First-principles data

Task: estimate the HSE12s+SOC result for Li2ZnIn2Se4S (space group Cm).
Answer: computed band gap 2.4 eV

Task: estimate the HSE06 result for Na2Li2SnO4 (space group C2/m).
Answer: computed band gap 3.9 eV

Q: What does HISS give for ordered Hf0.5Ti0.5Sn (space group P4/mmm)?
A: The computed band gap is 0.0 eV.

Task: estimate the HSE06+D3(BJ) result for SbO2At (space group Cmcm).
Answer: computed band gap 0.0 eV

Task: estimate the LDA result for ordered Cd0.75Mg0.25S0.75Se0.25 (space group R3m).
Answer: computed band gap 1.3 eV

Q: What does HSE06 give for Ru2AlSi (space group Fm-3m) (+1% [110] uniaxial strain)?
A: The computed band gap is 0.0 eV.

Q: What does DD-PBE0 give for InAlPAs (space group R3m)?
A: The computed band gap is 1.8 eV.

Q: What does MN15-L give for ordered Sc0.25Al0.75N (space group Amm2) (at 5 gigapascals)?
A: The computed band gap is 3.3 eV.

Task: estimate the HSEsol+SOC result for CsHg2 (space group Imma).
Answer: computed band gap 0.0 eV

Q: What does PBEsol give for ordered Ta0.5Nb0.5As0.5P0.5 (space group Cm)?
A: The computed band gap is 0.0 eV.

Task: estimate the PBEsol result for Zr3ScIn2Al2 (space group I4mm).
Answer: computed band gap 0.0 eV

Q: What does HSE06 give for CaScCuTe3 (space group P21/m) (on the lattice of SrScCuTe3)?
A: The computed band gap is 1.0 eV.

Q: What does HSE06 give for BAl4SbAs4 (space group Imm2) (at 6 GPa)?
A: The computed band gap is 1.6 eV.

Task: estimate the LDA result for ordered TaSi1.5Ge0.5C2 (space group I-4m2) (under biaxial strain of -4.5% in the (110) plane).
Answer: computed band gap 0.0 eV

Task: estimate the DD-r2SCANH result for GaAl2N3 (space group P-3m1).
Answer: computed band gap 4.9 eV
As measured, GaAl2N3 (alloy, P63mc) has a band gap of 4.87 eV (film, optical transmittance and reflectance).

Task: estimate the HSE06 result for Hg2Cd2Se3Te (space group Pm).
Answer: computed band gap 0.3 eV

Task: estimate the PBEsol result for CdCrF6 (space group R-3) (on the lattice of ZnCrF6).
Answer: computed band gap 0.0 eV

Q: What does HSE06 give for Cs4Sn3PbSb4 (space group P3m1)?
A: The computed band gap is 0.5 eV.

Task: estimate the LDA result for AgCuAl2 (space group Cm).
Answer: computed band gap 0.0 eV

Task: estimate the DD-RSH-CAM result for KICl2 (space group P63/mmc).
Answer: computed band gap 5.4 eV

Task: estimate the LDA result for PtTe (space group R-3m) (under biaxial strain of +0.8% in the (0001) plane).
Answer: computed band gap 0.0 eV
As measured, unstrained PtTe (R-3m) has a band gap of 0 eV (a metal, no gap).

Task: estimate the DSH result for CsNaZnS2 (space group C2/c).
Answer: computed band gap 4.6 eV

Q: What does HSE06 give for InAlO3 (space group R3m) (under biaxial strain of -3.6% in the (11-20) plane)?
A: The computed band gap is 4.0 eV.

Task: estimate the DD-RSH-CAM result for NaAuC2 (space group P-6m2).
Answer: computed band gap 4.0 eV

Task: estimate the r2SCAN result for CsCl-type VRu (under biaxial strain of +2% in the (110) plane).
Answer: computed band gap 0.0 eV
In experiments on unstrained VRu (CsCl type, Pm-3m), the band gap is 0 eV (a metal, no gap).

Task: estimate the LDA result for InAl2N3 (space group P3m1) (at 3 gigapascals).
Answer: computed band gap 1.4 eV

Task: estimate the r2SCAN+rVV10 result for HgGeF6 (space group R-3).
Answer: computed band gap 3.4 eV

Q: What does DD-RSH-CAM give for wurtzite GaN (space group P63mc)?
A: The computed band gap is 3.7 eV.
When GaN (P63mc) is measured, the band gap is 3.44 eV (hexagonal, 298 K).

Task: estimate the r2SCAN+D3(BJ) result for TiTeSe2S2 (space group P-1) (remark: doubtful: the gap is so narrow that the bands may be crossed or inverted).
Answer: computed band gap 0.1 eV

Q: What does r2SCAN give for Hg2MnZnS2Se2 (space group P1) (+3% (001) biaxial strain, out-of-plane dimension fixed)?
A: The computed band gap is 0.7 eV.

Task: estimate the HSE06 result for hexagonal diamond Sn (space group P63/mmc) (under biaxial strain of -1.5% in the (0001) plane).
Answer: computed band gap 0.0 eV
Experiment gives unstrained Sn (α, Fd-3m) a band gap of 0.0 eV (0 K).

Q: What does HSE06+D3(BJ) give for STe2 (space group Fmmm)?
A: The computed band gap is 0.0 eV.